When hexagonal ThAg2 [P6/mmm, hexagonal] is calculated with r2SCAN+D3(BJ), the volume is 22.4 Å3/atom. Experiment gives it a volume of 22.65 Å³/atom (diffraction). When monoclinic Pb3CdSe4 [C2/m, monoclinic] is calculated with DFT (r2SCAN), the volume is 27.8 Å3/atom. When tetragonal Hf2CN [P4/nmm, tetragonal] (2/2 SL) is calculated with DFT (PBE), the volume is 12.1 Å3/atom. We ran DFT (PBE) on monoclinic CsK3Cd4Sb4 [P2/m, monoclinic] (remark: doubtful) and found that its volume is 37.7 Å3/atom. We ran DFT (PBE) on orthorhombic InGaAlAs2Sb [Pmn2_1, orthorhombic] (2/2 SL) and found that its volume is 27.7 Å3/atom. When orthorhombic Ba2CoAgAs2 [Pmm2, orthorhombic] is calculated with DFT (PBEsol), the volume is 25.3 Å3/atom. We ran r2SCAN+rVV10 on rhombohedral MoSTe [R3m, rhombohedral] and found that its volume is 21.4 Å3/atom. When rhombohedral HgPbO3 [R-3c, rhombohedral] is calculated with MACE-MPA-0 (machine-learned potential), the volume is 14.9 Å3/atom. When hexagonal HfMoN2 [P-6m2, hexagonal] is calculated with PET-MAD-S 1.6 (machine-learned potential), the volume is 10.8 Å3/atom. When trigonal CoNiAsP [P-3m1, trigonal] (4/4 SL) is calculated with DFT (r2SCAN), the volume is 12.9 Å3/atom. We ran r2SCAN+D3(BJ) on monoclinic NbMoSe2S2 [Cm, monoclinic] (1/1 SL) and found that its volume is 19.6 Å3/atom. We ran MACE-MPA-0+D3(BJ) (machine-learned potential) on monoclinic Ga4Sb3As [Cm, monoclinic] and found that its volume is 27.2 Å3/atom. We ran AM05 on hexagonal TaInSe2 [P-6m2, hexagonal] and found that its volume is 23.4 Å3/atom. When PtNiGe2 [Pmc21] is calculated with DFT (PBE), the volume is 15.3 Å3/atom. We ran DFT (PBE) on CrFeCN [P-6m2] (3 + 3 superlattice) and found that its volume is 9.7 Å3/atom. When PdNiTe2Se2 [P2/m] (1 + 1 superlattice) is calculated with DFT (PBE), the volume is 22.7 Å3/atom. When orthorhombic BaSrTi2O6 [Pmm2, orthorhombic] (1/1 SL) is calculated with MACE-MPA-0 (machine-learned potential), the volume is 12.9 Å3/atom. We ran PET-OMat-S (machine-learned potential) on trigonal Ti2NbVCr2N6 [P-3m1, trigonal] (2/2 SL) and found that its volume is 9.4 Å3/atom. When hexagonal WMoSe4 [P-6m2, hexagonal] is calculated with MACE-MPA-0+D3(BJ) (machine-learned potential), the volume is 20.5 Å3/atom. We ran DFT (PBEsol) on V2CP MAX phase [P6_3/mmc, hexagonal] and found that its volume is 10.8 Å3/atom. We ran PET-MAD-S 1.6 (machine-learned potential) on monoclinic Ga2Al2AsP2Sb [Pm, monoclinic] and found that its volume is 23.1 Å3/atom. When rhombohedral PbSnSSe [R3m, rhombohedral] is calculated with DFT (PBEsol), the volume is 26.0 Å3/atom. We ran Stillinger-Weber (force field) on monoclinic Cd2ZnHgS2Se2 [Pm, monoclinic] (1/1 SL) and found that its volume is 25.0 Å3/atom. We ran DFT (LDA) on trigonal NbMoCr2Al2C2 [P3m1, trigonal] (2/2 SL) and found that its volume is 12.1 Å3/atom.